DFT results

Calculations on cubic BaBrI in F-43m (under an applied pressure of 4 GPa) with optB88-vdW yield a calculated bandgap of 4.34 eV. As measured, BaBrI (Pnma) at ambient pressure has an optical gap of 5.35 eV (exciton peak in VUV luminescence excitation spectrum).
Calculations on cubic AgPdAl2 in Fm-3m with DFT-PBE yield an elastic constant C44 of 67.08 GPa and a Poisson's ratio from the Hill-averaged bulk and shear moduli of 0.372.
Calculations on a sheet of Sb2Se2Te (ε_biax = +1.5% in plane) with DFT (LDA) yield a lowest zone-center optical phonon frequency (negative if imaginary) of 50.21 cm^-1.
Calculations on rock-salt zinc telluride with DFT-PBEsol yield a V/N of 22.6 A^3/atom. When ZnTe (F-43m) is measured, the volume is 28.22 Å³/atom (diffraction).
With MACE-MPA-0 (machine-learned potential), we obtain for orthorhombic YInAlN3 in Imm2 a V/N of 12.2 A^3/atom.
Calculations on monoclinic TiNbCN in Cm (-0.75% isotropic strain within the (001) plane) with DFT-r2SCAN yield a cell length a of 13.40 angstrom, a unit-cell edge length b of 3.060 angstrom, a unit-cell parameter c of 6.217 angstrom, a ρ_calc of 6.699 g/cm^3, an average nearest-neighbour interatomic distance of 2.143 angstrom and a distance from titanium to the closest atom in its first coordination shell of 2.103 angstrom.
Calculations on tetragonal CdAl7 in P4/mmm with PET-OMat-S (machine-learned potential) yield a lowest zone-center optical phonon frequency (negative if imaginary) of 89.84 cm^-1.
Calculations on lanarkite (Pb2SO5) with PW91 yield a calculated smallest valence-to-conduction band gap at the same k-point of 3.276 eV.